Computed values

formula; symmetry; case; functional; remark; result; lab value
GaP containing 1.2×10¹⁶ magnesium atoms/cm³ at a strain of +0.44%; -; -; VASP (r2SCAN); the next with an even envelope; energy difference between the ground state and the next level 25.4 meV; -
Li₃NaH₄; Pm3̄m; -; DFT-r2SCAN; -; average volume per atom 9.8 Å³ per atom; -
aluminum-doped 4H-SiC with a doping concentration of 10^17.65 cm⁻³, annealed at 1400 °C after growth at 1400 °C, an anion share of 1 and a hydrogen pressure of 10^−1 bar; -; -; VASP (PBEsol with hybrid band edges); hydrogen from H2 or its compound with the anion, whichever gives it the lower chemical potential; "log10 of the p-type carrier density in 1/cm³ 15.66; log₁₀ of the concentration of compensating charges in cm⁻³ 12.31; dopant chemical potential relative to saturation -0.854 eV"; -
TiSr₂BaO₅; P4/mmm; -; DFT-r2SCAN; -; "mean surface energy of the equilibrium morphology 0.65 J/m²; area fraction of the dominant facet family in the Wulff shape 53 %; particle flatness (Wulff model) 1.54; elongation of the equilibrium crystal shape 1; sphericity of the Wulff shape 0.80; E_f of a 5 nm nanoparticle -3.108 eV atom⁻¹"; -
SnZrLa; P4/nmm; -; DFT-PBE; -; "maximum atomic magnetic moment μ_max 0.14 μB; magnetization 0.06 T; abs(P(EF)) 2 %; lowest energy among non-FM spin configurations, referenced to FM 10 meV per magnetic atom"; -
BaNb2O3(PO4)2; Cm; -; DFT-r2SCAN; -; "theoretical density 3.98 g/cc; formation energy with respect to competing phases 12 meV atom⁻¹; cohesive energy 6.16 eV atom⁻¹"; -
MgBi₂S₄; C2/m; -; r2SCAN+rVV10; -; theoretical Eg^dir 2.03 eV; -
Si, doped with 10^20.16 cm⁻³ B, grown at 900 °C; -; -; VASP (PBEsol with hybrid band edges); -; "log10 of the p-type carrier density in 1/cm³ 20.16; log₁₀ of the concentration of compensating charges in cm⁻³ 13.45; common logarithm of the solubility per cubic centimeter 19.36; dopant chemical potential relative to saturation 0.387 eV"; -
InTlCl₆; C2; (001) surface; r2SCAN+rVV10; -; ionization potential (IP) 8.41 eV; -
Ac₂O₂Te; I4/mmm; -; DFT-HSE06; -; theoretical VBM–CBM gap 2.96 eV; -
rosiaite-type PbSb₂O₆; -; -; DD-r2SCANH with spin-orbit coupling; -; theoretical VBM–CBM gap 4.20 eV; optical gap 3.54 eV (taking the edge as indirect, at an unstated temperature, by diffuse reflectance, on a powder)
Ga₂Zr; P4/nmm; -; DFT-r2SCAN; -; average volume per atom 17.8 Å³ per atom; Ga2Zr (Cmmm): volume 17.69 Å³/atom (diffraction)
In₃Te₂Se₂; R3̄m; -; r2SCAN+rVV10; -; average volume per atom 27.9 Å³ per atom; -
Al₃₈Ga₁₀N₄₈:S; -; -; HSE (32% exact exchange); -; energy above the composition-weighted average of the unstrained binaries 7 meV per cation; -
ellisite (Tl3AsS3); R3m; -; DFT-HSE06; -; theoretical VBM–CBM gap 1.72 eV; -
Zn₆Ba₃Si₄TeO₂₀; C2/m; -; DFT-r2SCAN; -; average volume per atom 13.2 Å³ per atom; -
Tl(BF4)F2; Pnma; (100) surface; band alignment in G0W0 (on r2SCAN's bands); -; "IP (G0W0) 12.17 eV; EA (G0W0, most stable surface) 5.87 eV"; -
Li-doped SnS (10^18.82 cm⁻³) grown at 350 °C with an anion share of 1; -; -; our DFT code (r2SCAN); in holes, at the solubility limit; log10 of the doping limit in cm⁻³ 20.27; -
junction in Si obtained by diffusing P for 0.001 s at 1170 °C from a 32 nm surface layer at 1×10²¹ cm⁻³ into a substrate with 5×10¹⁸ cm⁻³ B; -; -; r2SCAN solubility by mass action in a pair-diffusion simulation; -; active dopant conc. (surface) 26.9 10¹⁹ cm⁻³; -
BiPbTlPd; Cmc2₁; (111) surface; r2SCAN+rVV10; -; surface energy γ 0.65 J/m²; -
LiSnIO6; P312; -; r2SCAN+rVV10; -; magnetization M 0.00 μB/atom; -
CaPbB₂O₆; R3̄; -; DD-RSH-CAM with spin-orbit coupling; -; theoretical VBM–CBM gap 5.66 eV; -
La2NiCuGa6; P4mm; -; DFT-r2SCAN; -; magnetization M 0.00 μB/atom; -
LiBC; P6₃/mmc; -; DFT-r2SCAN; -; average volume per atom 7.6 Å³ per atom; -